compound  symmetry  system  functional  remark  result  measured
(0 1 0)-oriented Sr4Ge2O surface  P21/m  -  RPBE  -  ΔE_N (RPBE) -0.09 eV  -
CuNbZr  P4/nmm  -  DFT (r2SCAN)  -  density 7.83 g/cm3; E_hull (compound itself excluded from the hull) 34 meV/atom; crystal binding energy relative to isolated atoms 5.41 eV/atom; total DOS at the Fermi energy 0.84 per eV per atom  -
AlGa3P4  I-42m  Ni atom occupying a Ga lattice site  the study of a defect (r²SCAN, against HSE06's band edges)  -  defect formation energy for a midgap Fermi level, minimized over the allowed atomic chemical potentials 1.40 eV; defect formation energy at mid-gap on the lowest-energy site under the most favorable growth conditions 1.39 eV  -
PbZn7In16O32  P-43m  -  r²SCANh  -  density 6.93 g/cm3; E_hull (compound itself excluded from the hull) 41 meV/atom  -
InScTe3  R3m  -  HSE06+D3  -  volume per atom 31.0 A^3/atom  -
(2 1 2)-oriented MoZrN2 surface  Pnma  -  DFT (r2SCAN)  -  surface energy 2.18 J/m²  -
Sc3In5  Cmmm  (111) surface  DFT (r2SCAN)  -  electron work function 3.74 eV  -
LaCa2Si4  Immm  -  DFT (r2SCAN)  -  enthalpy of formation -0.65 eV/atom  -
Y7InMo8F48  R-3  -  r²SCAN+U  the magnetic order is undecided  maximum on-site magnetic moment 1.76 μ_B; saturation magnetic polarisation Js 0.00 T; FM stabilisation energy against the most favourable competing order 0.0 meV per magnetic atom  -
(1 0 7)-oriented CdBa2 surface  I4/mmm  -  r²SCAN+rVV10  -  surface energy 0.46 J/m²  -
Au4Bi2O5  Pnna  -  B3LYP  -  computed electronic band gap 2.36 eV  -
(0 1 0)-oriented Ga2Mn2Ge surface  C2/m  -  DFT (r2SCAN)  -  surface energy 0.96 J/m²  -
CsCl-type MgRh  Pm-3m  (310) surface  DFT (r2SCAN)  -  surface energy 1.84 J/m²  -
Au2Pd3Ba  P6/mmm  -  DFT (r2SCAN)  -  G-modulus 42 GPa; Young's modulus 111 GPa  -
Sc2Ti2O7  C2/m  -  hybrid DFT (HSE06)  -  computed electronic band gap 3.61 eV  -
CuBi5S8  C2  -  DFT (r2SCAN)  -  enthalpy of formation -0.40 eV/atom  -
ZnZrNb2O8  P2/c  -  DFT (r2SCAN)  -  volume per atom 11.6 A^3/atom  -
NaHf4N5  Immm  (011) surface  DFT (r2SCAN)  -  electron work function 1.42 eV  -
GaCd7Cu16O32  I-4  -  r²SCAN+U  -  magnetic moment 0.00 μB/atom  -
Zr16O  P-3m1  spin-paired calculation  DFT (r2SCAN)  -  enthalpy of formation -0.34 eV/atom  -
2H-NiBaO3  -  -  r²SCAN+rVV10  -  volume per atom 13.0 A^3/atom  volume = 13.20 Å³/atom (diffraction)
Th5Si4  P41212  -  DFT (r2SCAN)  -  magnetic moment 0.00 μB/atom  -
Zr5RuSb3  P63/mcm  -  DFT (r2SCAN)  -  volume per atom 21.4 A^3/atom  -
GaNbHfC  P63mc  -  DFT (r2SCAN)  -  density 9.63 g/cm3; E_hull (compound itself excluded from the hull) 17 meV/atom; crystal binding energy relative to isolated atoms 6.55 eV/atom; total DOS at the Fermi energy 0.26 per eV per atom  -
Nb3B2  P4/mbm  -  DFT (r2SCAN)  -  Wulff shape elongation 1; flatness of the equilibrium crystal shape 1.04; surface area fraction of the dominant form on the equilibrium crystal shape 36 %; mean specific surface energy of the Wulff polyhedron 3.13 J/m²; 5 nm particle formation energy -0.404 eV/atom; sphericity of the Wulff shape 0.96  -
Mo3Zn3B  Fd-3m  -  DFT (r2SCAN)  -  magnetic moment 0.00 μB/atom  -
(1 1 0)-oriented AuPd4 surface  Immm  -  DFT (r2SCAN)  -  electron work function 5.26 eV  -
Zn2In2O5  R3m  -  DFT (r2SCAN)  -  density 6.30 g/cm3; E_hull (compound itself excluded from the hull) 94 meV/atom; crystal binding energy relative to isolated atoms 4.10 eV/atom  -
ZnBeSe2  I-42d  -  hybrid DFT (HSE06)  -  computed electronic band gap 3.60 eV  -
Ta2BaO6  P-31m  -  r²SCAN+rVV10  -  magnetic moment 0.00 μB/atom  -
Mn4Fe2Ga3  I4/mmm  -  DFT (r2SCAN)  -  volume per atom 13.7 A^3/atom  -
Nb3Si2  P4/mbm  -  r²SCAN+rVV10  -  magnetic moment 0.00 μB/atom  -